With GGA-PBEsol, we obtain for rhombohedral LuBaTe2 in R-3m, rhombohedral a density of states within about 0.2 eV of the Fermi level of 0.429 states/eV per atom, a mean Fermi velocity of 6.032 10⁵ m/s, a shear modulus (Hill average) of 26.29 GPa, a Young's modulus (Hill average) of 66.97 GPa, an elastic constant C11 of 80.55 GPa and an elastic constant C12 of 23.38 GPa. With PBE0, we obtain for tetragonal AgLiCl2 in I-42d, tetragonal a theoretical smallest direct gap of 4.838 eV. Calculations on anatase TiO2 in I4_1/amd, tetragonal (+1.5% shear strain between [001] and [100]) with r²SCAN+D3(BJ)-ATM (remark: without LO-TO splitting) yield a highest zone-center phonon of 636 cm⁻¹. When unstrained TiO2 (anatase, I41/amd) is measured, the highest zone-centre phonon is 639 cm⁻¹ (powder, Raman). With PET-MAD-S 1.6 (machine-learned potential), we obtain for tetragonal ordered Ga0.2Al0.8N in I-4, tetragonal a volume of 10.6 Å³ per atom.